First-principles data

rigid-ion Morse (force field) run on ZrTi3O8 (P2/m) finished: lowest q = 0 optical phonon frequency ν_opt (minus sign if imaginary) = 163.5 cm⁻¹
PET-OMAD-S (machine-learned potential) run on InGa3B2P6 (P-4m2) finished: lowest q = 0 optical phonon frequency ν_opt (minus sign if imaginary) = 51.29 cm⁻¹
SevenNet-l3i5 (machine-learned potential) run on rutile SnO2, under biaxial strain of +2.4% in the (110) plane, other dimensions fixed finished: lowest q = 0 optical phonon frequency ν_opt (minus sign if imaginary) = 133.7 cm⁻¹
r2SCAN run on HfO2 (Pbca) finished: lowest q = 0 optical phonon frequency ν_opt (minus sign if imaginary) = 79.18 cm⁻¹, mean electronic dielectric constant ε∞ = 4.558, directionally averaged long-wavelength refractive index = 2.135; vs measured: HfO2 (phase not stated): electronic permittivity = 4 (from refractive index squared), refractive index = 1.95 (infrared)
PBEsol run on willemite-II Si3N4 (I-43d), +2% biaxial strain in the (001) plane finished: lowest q = 0 optical phonon frequency ν_opt (minus sign if imaginary) = 266.3 cm⁻¹, mean electronic dielectric constant ε∞ = 4.787, directionally averaged long-wavelength refractive index = 2.188, refractive index difference ne − no = -0.017; vs measured: unstrained Si3N4 (P63/m): electronic permittivity = 4; unstrained Si3N4 (amorphous): refractive index = 2.06 (at 436 nm)
PET-MAD-S 1.6 (machine-learned potential) run on Na6SbBi (P-6m2, No. 187), [0001] axis strained uniaxially by +2% finished: lowest q = 0 optical phonon frequency ν_opt (minus sign if imaginary) = 48.21 cm⁻¹
PBEsol run on AgAuCl2 (R-3m, No. 166) finished: lowest q = 0 optical phonon frequency ν_opt (minus sign if imaginary) = -113.9 cm⁻¹
PBE run on NbAl5 (P6_322, No. 182) finished: lowest q = 0 optical phonon frequency ν_opt (minus sign if imaginary) = 119.3 cm⁻¹
r2SCAN run on ZrN (P6_3/mmc, No. 194), (0001) biaxial strain, ε = -1.5% finished: lowest q = 0 optical phonon frequency ν_opt (minus sign if imaginary) = 184.2 cm⁻¹
SevenNet-0 (machine-learned potential) run on BiInO2Te (I4mm, No. 107) finished: lowest q = 0 optical phonon frequency ν_opt (minus sign if imaginary) = -40.40 cm⁻¹
LDA run on β-SnSe (Cmcm, No. 63), (010) biaxial strain, ε = +2% finished: lowest q = 0 optical phonon frequency ν_opt (minus sign if imaginary) = -52.00 cm⁻¹
PET-MAD-S 1.6 (machine-learned potential) run on ordered W0.5Mo0.5Te2, nanosheet, +2.4% equibiaxial in-plane strain finished: lowest q = 0 optical phonon frequency ν_opt (minus sign if imaginary) = 66.09 cm⁻¹
r2SCAN run on In2GaSb3 (I-4m2) (remark: doubtful: the result may have an error that comes from the set-up or the analysis) finished: lowest q = 0 optical phonon frequency ν_opt (minus sign if imaginary) = -31.29 cm⁻¹
PBE run on Mg4SeTe3 (P3m1), +0.75% biaxial strain in the (0001) plane finished: lowest q = 0 optical phonon frequency ν_opt (minus sign if imaginary) = 32.01 cm⁻¹, mean electronic dielectric constant ε∞ = 5.356
rSCAN run on fluorite CaF2, [110] axis strained uniaxially by +1.5% finished: lowest q = 0 optical phonon frequency ν_opt (minus sign if imaginary) = 250.4 cm⁻¹
r2SCAN run on zinc-blende AlAs (F-43m), -2% biaxial strain in the (001) plane finished: lowest q = 0 optical phonon frequency ν_opt (minus sign if imaginary) = 365.4 cm⁻¹
rev-vdW-DF2 run on rhombohedral graphite (C) (R-3m), -2% biaxial strain in the (0001) plane finished: lowest q = 0 optical phonon frequency ν_opt (minus sign if imaginary) = 847.2 cm⁻¹
PBEsol run on ordered InGa0.5Al0.5O3 (P-6m2, No. 187) finished: lowest q = 0 optical phonon frequency ν_opt (minus sign if imaginary) = 87.41 cm⁻¹, mean electronic dielectric constant ε∞ = 4.231, directionally averaged long-wavelength refractive index = 2.057, refractive index difference ne − no = -0.022
MACE-MPA-0 (machine-learned potential) run on LaTiSO6 (P312, No. 149) finished: lowest q = 0 optical phonon frequency ν_opt (minus sign if imaginary) = 116.0 cm⁻¹
GFN1-xTB (tight binding) run on ordered Si0.5Ge0.5 (P3m1, No. 156), (10-10) biaxial strain, ε = +1% finished: lowest q = 0 optical phonon frequency ν_opt (minus sign if imaginary) = 56.30 cm⁻¹
CHGNet 0.3.0 (machine-learned potential) run on ordered Sc0.75Al0.25N (Cmmm, No. 65) finished: lowest q = 0 optical phonon frequency ν_opt (minus sign if imaginary) = -32.54 cm⁻¹
LDA run on NiCu2 (I4/mmm, No. 139), (001) biaxial strain, ε = +1.6% finished: lowest q = 0 optical phonon frequency ν_opt (minus sign if imaginary) = 178.5 cm⁻¹
LDA run on α-CsPbI3 (Pm-3m), at 0.5 GPa finished: lowest q = 0 optical phonon frequency ν_opt (minus sign if imaginary) = -28.68 cm⁻¹
PET-MAD-S 1.6 (machine-learned potential) run on WMoAgAl5 (P4/mmm) finished: lowest q = 0 optical phonon frequency ν_opt (minus sign if imaginary) = 87.16 cm⁻¹